First-principles data

Cs2NaRhI4Br2 in C2/m, monoclinic | HSE06 | calculated smallest direct gap: 2.492 eV
BP in P-6m2, -2% uniaxial strain along [1-100] | GLLB-SC | calculated smallest direct gap: 1.317 eV; vs lab value: BP (F-43m): smallest direct gap 4.25 eV (film, photo- and electroreflectance)
SnO2 in I4/m, on the lattice of PbO2 | DSH | calculated smallest direct gap: 4.156 eV; vs lab value: unstrained SnO2 (P42/mnm): optical gap 3.63 eV (powder, diffuse reflectance)
MgHg2Zn3S6 in P3m1, trigonal, at 2 GPa | GW (G₀W₀@HSE06) | calculated smallest direct gap: 2.236 eV